DFT results

CaBi2 (#63) was studied in HSE06+D3, where its volume per atom equals 28.5 A^3/atom. In the lab, it shows a volume of 30.82 Å³/atom (diffraction). skutterudite LaRu4Sb12 was studied in PBE0, where its elastic constant C33 equals 225 GPa, its elastic constant C44 equals 42.5 GPa and its elastic constant C66 equals 42.5 GPa. Within revPBE, BN (F-43m) is found to have a TO phonon frequency at Γ of 1015 1/cm. In the lab, it shows a zone-centre TO phonon of 1054.7 cm⁻¹ (cubic, zero-pressure intercept of linear pressure fit, Raman spectroscopy). Within r²SCAN, Mg2Cu (#70) is found to have an energy of cohesion of 2.54 eV atom⁻¹. Within MS2, hexagonal WC is found to have an enthalpy of formation of -0.10 eV atom⁻¹. In experiments on WC (P-6m2), the formation enthalpy is -9.1 kcal/mol (hexagonal). Heusler Co2FeGa was studied in PBE+D3, where its Co spin magnetic moment m_s equals 1.21 Bohr magnetons and its Fe spin magnetic moment m_s equals 2.75 Bohr magnetons. Within revPBE+D3, AlI3 (P21/c) is found to have a volume per atom of 39.2 A^3/atom. As measured, it has a volume of 41.17 Å³/atom (diffraction). half-Heusler NbFeSb was studied in vdW-DF3-opt2, where its shear modulus (isotropic average) equals 82.3 GPa, its isotropic modulus of elasticity E equals 213 GPa, its Poisson coefficient ν in the isotropic approximation equals 0.296, its elastic constant C11 equals 324 GPa, its elastic constant C12 equals 99.1 GPa and its elastic constant C13 equals 99.1 GPa. Ti3AlC2 (P63/mmc) was studied in vdW-DF-cx, where its length of lattice vector a equals 3.058 Å and its unit cell dimension c equals 18.534 Å. Experimentally, it has a = 3.072 Å (hexagonal MAX phase (312), synchrotron powder XRD). 2H-SnS2 (#164) was studied in revPBE (remark: it relaxed far from the starting structure; the highest of several in any direction), where its zone-center LO phonon frequency equals 338 1/cm. rock-salt LiCl (#225) was studied in SCAN, where its volume per atom equals 16.6 A^3/atom. Experimentally, it has a volume of 17.00 Å³/atom (diffraction). Cu2SnS3 (#9) was studied in r2SCAN, harmonic (remark: without LO-TO splitting), where its top zone-centre optical mode equals 354 1/cm. B2 LuIr was studied in SCAN, where its magnetization M equals 0.00 μB per atom. LiAlO2 (#92) was studied in HSEsol, where its volume per atom equals 10.2 A^3/atom. Experimentally, it has a volume of 10.52 Å³/atom (diffraction). BaSn2S5 (#56) (structure relaxed with r2SCAN+rVV10) was studied in HSE06 with spin-orbit coupling, where its calculated band gap E_g equals 2.50 eV. When BaSn2S5 (orthorhombic) is measured, the band gap is 2.35 eV (single crystal, approximate value). Within evGW0, Ga4SnS7 (#7) (using the r²SCAN-relaxed structure) is found to have a calculated band gap E_g of 3.93 eV. In experiments on it, the band gap is 3.1 eV. β-FeSO4 was studied in optB88-vdW, where its enthalpy of formation equals -1.32 eV atom⁻¹. When FeSO4 (phase not stated) is measured, the formation enthalpy is -220.5 kcal/mol (298 K). Within r2SCAN+D3, Cr2SiO4 (#70) (remark: D3 may have made this false) is found to have a Cr spin magnetic moment m_s of 2.87 Bohr magnetons. Within r2SCAN0, ErBiW2O9 (#62) is found to have a length of lattice vector a of 31.668 Å, a lattice parameter b of 5.593 Å and a unit cell dimension c of 3.920 Å. Experiment gives ErBiW2O9 (Pnma) a = 32.112, b = 5.64, c = 3.958 Å (293 K, diffraction, on the paper's own axes). Within r2SCANh, KLuW2O8 (#15) is found to have a highest phonon frequency as q → 0 including the nonanalytic term of 963 1/cm. bromargyrite (AgBr) was studied in PBE0, where its TO phonon frequency at Γ equals 68.7 1/cm. In experiments on it, the zone-centre TO phonon is 80 cm⁻¹ (infrared reflectivity oscillator fit). Within HSE, defect chalcopyrite ZnGa2Se4 (I-4) is found to have a calculated lowest direct bandgap of 2.49 eV. In the lab, it shows a band gap of 2.2 eV (defect chalcopyrite, 298 K, approximate). 1T-ZrS2 was studied in GGA-PBE (remark: without LO-TO splitting), where its top zone-centre optical mode equals 319 1/cm. As measured, ZrS2 (P-3m1) has a highest zone-centre phonon of 334 cm⁻¹ (1T trigonal, 300 K, micro-Raman spectroscopy). Within GGA-PBEsol, wurtzite AlN (P63mc) is found to have a total (electronic + ionic) dielectric constant of 8.7. When AlN (P63mc) is measured, the static permittivity is 9 (approximate). Heusler Pd2ZrAl (Fm-3m) was studied in LAK, where its enthalpy of formation equals -0.71 eV atom⁻¹. Within GGA-PBE, cubic V3Si is found to have a length of lattice vector a of 4.701 Å. In the lab, it shows a = 4.712 Å. Within vdW-DF-cx, RbClO3 (#160) (remark: without LO-TO splitting) is found to have a top zone-centre optical mode of 889 1/cm. Ba2V2Te2O11 (P21/m) (on the r2SCAN structure) was studied in DD-RSH-CAM with spin-orbit coupling, where its calculated band gap E_g equals 6.09 eV. K4Ge(P2S6)2 (#15) was studied in GGA-PBEsol, where its enthalpy of formation equals -0.68 eV atom⁻¹. NbI5 (#2) was studied in GGA-PBE, where its enthalpy of formation equals -0.45 eV atom⁻¹. As measured, NbI5 (phase not stated) has a formation enthalpy of -64.6 kcal/mol (298 K). Within MS2, Zn3As2 (#137) is found to have an enthalpy of formation of -0.08 eV atom⁻¹. When Zn3As2 (P42/nmc) is measured, the formation enthalpy is -0.282 eV/atom. gray tin (Sn) was studied in r2SCAN+rVV10, where its TO phonon frequency at Γ equals 192 1/cm and its zone-center LO phonon frequency equals 192 1/cm. Measurements on Sn (Fd-3m) find a zone-centre TO phonon of 200 cm⁻¹ (diamond, k = 0) and a zone-centre LO phonon of 6 THz (α (diamond type)).